First-principles data

1. IrPd [#187], (1+1) SL: PET-OMAD-S (machine-learned potential) bulk modulus B0 284 GPa
2. lead selenide, 2D form, double layer, interlayer rotation 180°, Pb–Pb eclipsed across the interface: LDA (remark: doubtful) IP 6.06 eV
3. TaSTe, 2D form, parallel-stacked bilayer, S on top of Ta: r²SCAN (remark: doubtful) vacuum work function 4.22 eV
4. BiAsSe2Te, 2D form: r²SCAN theoretical electronic band gap 1.09 eV
5. WSTe, sheet, two layers, parallel, S over W: PBE+D3(BJ) lattice constant a 3.327 angstrom, ⟨dNN⟩ 2.525 angstrom, thickness d from the bottommost to the topmost atom 9.840 angstrom, center-to-center interlayer distance 6.432 angstrom
6. In4N2SbAs [#25], (2+2) SL: optB88-vdW mean atomic volume 23.8 Å3/atom
7. AlGaInScO6 [#146], (2+2) SL: WC theoretical electronic band gap 3.06 eV
8. AlBNAs [#156]: GGA-PBEsol me* 0.26 m₀
9. anti-Ruddlesden–Popper Ca4As2O: GGA-PBEsol directionally averaged hole effective mass (harmonic mean) 0.429 m₀
10. Bi2MnTe4, 2D form: PBE+D3(BJ) IP 4.67 eV
11. Zr3CN [R32]: GGA-PBE (remark: doubtful: it includes the strain energy of another functional's geometry) formation energy per atom -1.06 eV/atom
12. VTiGe2Si2 [#22], (1+1) SL: SevenNet-l3i5 (machine-learned potential) formation energy per atom -0.36 eV/atom
13. NbTaCN [#6]: LAK D(E) averaged from about 0.4 eV below to about 0.4 eV above EF 0.516 states/eV per atom
14. ScSbTe3, 2D form, double layer, interlayer rotation 180°, Te–Te eclipsed across the interface: HSE (remark: doubtful: the step to a band edge, which was taken from another method's bands, may not hold here) theoretical min. direct gap 0.350 eV
15. ordered In0.5Ga0.5S, 2D form: LDA (remark: doubtful: it includes the strain energy of another functional's geometry) formation energy per atom -0.60 eV/atom
16. Al4SbAsBi2 [#115], (3+3) SL: MACE-MPA-0 (machine-learned potential) formation energy per atom -0.08 eV/atom
17. C, sheet, two layers, parallel, C over C: rev-vdW-DF2 interlayer binding energy Eb of the two sheets 0.271 J m-2
18. LiNaTeSe [#156], (4+4) SL: r²SCAN formation energy per atom -0.88 eV/atom
19. B1 magnesium selenide: r²SCAN mean atomic volume 20.4 Å3/atom
20. LuYO3 [#156], (1+1) SL: MACE-MPA-0 (machine-learned potential) mean atomic volume 13.3 Å3/atom
21. iron(II) bromide, 2D form, untwisted bilayer, Br over a subsurface Br site of the other layer: rev-vdW-DF2 vacuum work function 5.42 eV
22. ordered Mg0.5Cd0.5S [#122]: revPBE formation energy per atom -1.09 eV/atom
23. infinite-layer CoCaO2 [#123]: PET-OMat-S (machine-learned potential) mean atomic volume 12.3 Å3/atom
24. Ru6ScZrC2 [#123], (1+1) SL: GGA-PBE bulk modulus B0 250 GPa
25. In2AlGaO6 [P-6m2], 1 + 1 superlattice: MACE-MPA-0+D3(BJ) (machine-learned potential) Voigt–Reuss–Hill shear modulus 78.79 GPa, VRH-averaged elastic modulus E 205.6 GPa, highest Gamma-point phonon wavenumber of the calculated cell 704.3 cm^-1, Poisson's ratio (Hill) 0.305, longitudinal wave speed cL in a polycrystal 6.762 km s⁻¹, speed of sound (shear waves, polycrystal) 3.582 km s⁻¹
26. Zn2La [#191]: MACE-MPA-0 (machine-learned potential) mean atomic volume 23.2 Å3/atom [expt.: Zn2La (Imma): volume = 23.00 Å³/atom (diffraction)]
27. PbZrO3 [P4mm]: SevenNet-l3i5 (machine-learned potential) formation energy per atom -2.42 eV/atom
28. WFe [#221], (1+1) SL: MS2 mean atomic volume 13.4 Å3/atom
29. Zn2GeSe2S2 [#42], (1+1) SL: PBE+D3+U (remark: doubtful) directionally averaged hole effective mass (harmonic mean) 0.424 m₀
30. SnTaSrBaO6 [#99], (1+1) SL: AM05 D(E) averaged from about 0.4 eV below to about 0.4 eV above EF 0.240 states/eV per atom
31. Co2IrPdSi4 [#6], (2+2) SL: GGA-PBE D(E) averaged from about 0.4 eV below to about 0.4 eV above EF 0.382 states/eV per atom
32. Sb2Se2Te, 2D form, parallel-stacked bilayer, Se on top of Te: LDA (remark: doubtful) conduction band minimum below the vacuum level 4.49 eV